DFT results

ZrV3C4 [R-3m] by r²SCAN → mean atomic volume 9.9 Å³ per atom
HfTiIr2Si4 [Pm], at 1.5 GPa by r²SCAN → mean atomic volume 14.6 Å³ per atom
lithium metasilicate [Cmc21, #36] by PBEsol → mean atomic volume 9.8 Å³ per atom [measured: volume 9.84 Å³/atom (diffraction)]
Bi2 Ca1 Pb1 [P4/mmm, #123], under uniaxial strain of +0.5% in the [100] direction by LDA → mean atomic volume 28.5 Å³ per atom
HfZr3O8 [C2/m], -1.5% uniaxial strain along [010] by CHGNet 0.3.0 (machine-learned potential) → mean atomic volume 13.1 Å³ per atom
Ge1 O6 Sn1 Zn2 [R3, #146] by SevenNet-l3i5 (machine-learned potential) → mean atomic volume 10.9 Å³ per atom
Ge4 Se7 Sn3 [C2/m, #12] by PBE → mean atomic volume 24.8 Å³ per atom
InGa3Al2P6 [R3], +0.5% uniaxial strain along [1-100] by PBEsol → mean atomic volume 21.1 Å³ per atom